crystal & symmetry & system & method & driving force to decompose in water at pH 7 and 1.23 V [eV per atom] & share of its atoms other than O and H that dissolve or leave as gas at pH 7 and 1.23 V [%] & volume of the solids with oxygen that it turns into at pH 7 and 1.23 V, over its own \\
\hline
Pt₂InTe₃ & P3̄m1 & pH: 7 & a Pourbaix diagram (r²SCAN, with tabulated energies of ions and oxides) & 2.54 & 50 & 0.6 \\